Computed values

## Cs3RbPd2Te2Se2 in P1
PET-OMAD-S+D3(BJ) (machine-learned potential) results
volume per atom: 31.3 A^3/atom

## TcCsRb₂O₄ in I4̄
MACE-MPA-0 (machine-learned potential) results
volume per atom: 23.5 A^3/atom

## Ga₂Ni₄ZrY in P6̄m2
r2SCAN results
volume per atom: 15.2 A^3/atom

## TiTa₃C₂ in Pm
r2SCAN results
volume per atom: 13.6 A^3/atom

## ordered Ba₁.₅Sr₀.₅AuO₂Cl in Cm
PBEsol results
volume per atom: 24.2 A^3/atom

## Sc2Si in P-3m1
HSE06+D3(BJ) results
volume per atom: 23.6 A^3/atom

## ordered PbHg₀.₅Zn₀.₅S₂ in P3m1
PBEsol results
volume per atom: 27.2 A^3/atom

## Nb₃Sb in Pm3̄n, under an applied pressure of 8 GPa
OFR2 results
volume per atom: 17.4 A^3/atom
experiment: Nb3Sb (Pm-3n) at ambient pressure: volume = 18.19 Å³/atom (diffraction)

## InHf₂N in R3m
LDA results
volume per atom: 16.0 A^3/atom

## Zn₃Pb₂S₃Te₂ in R3m
r2SCAN results
volume per atom: 28.3 A^3/atom

## AlZnSbTe in R3m
r2SCAN results
volume per atom: 29.0 A^3/atom

## CdHg5Se2Te4 in Cm
HSE06 results
volume per atom: 33.3 A^3/atom

## In₄Y₃LaO₁₂ in Pm
r2SCAN results
volume per atom: 13.2 A^3/atom

## iron(II) pyrophosphate (Fe₂P₂O₇) in C2/m
r2SCAN results
volume per atom: 11.0 A^3/atom
experiment: Fe2P2O7 (P21/c): volume = 11.11 Å³/atom (298 K, diffraction)

## Zn₅Hg₂S₅Te₂ in R3m
r2SCANh+SOC results
volume per atom: 23.7 A^3/atom

## In3Al2P2As3 in R3m, -0.5% biaxial strain in the (0001) plane
GFN1-xTB (tight binding) results
volume per atom: 24.5 A^3/atom

## ordered Cs₀.₅Rb₀.₅VN₂ in F4̄3m
HSE06 results
volume per atom: 17.5 A^3/atom

## CuTaHf in P4/mmm
PET-OMat-S (machine-learned potential) results
volume per atom: 17.5 A^3/atom

## LaMoN3 in Pmc21, +0.8% uniaxial strain along [010]
PBEsol results
volume per atom: 12.8 A^3/atom

## Cu₃AgRu₂ in Amm2, under an applied pressure of 1.5 GPa
PET-OMat-S (machine-learned potential) results
volume per atom: 13.6 A^3/atom

## InBi in P4/nmm
PBEsol results
volume per atom: 29.2 A^3/atom
experiment: volume = 29.88 Å³/atom (diffraction)

## KInO2 in P63/mmc
WC results
volume per atom: 14.4 A^3/atom

## BiAsSe3 in R3m, at 1 GPa
r2SCAN+D3(BJ) results
volume per atom: 25.2 A^3/atom

## coloradoite (mercuric telluride), (001) in-plane biaxial strain of -1.2%
SOGGA results
volume per atom: 33.9 A^3/atom
experiment: unstrained HgTe (F-43m): volume = 34.01 Å³/atom (diffraction)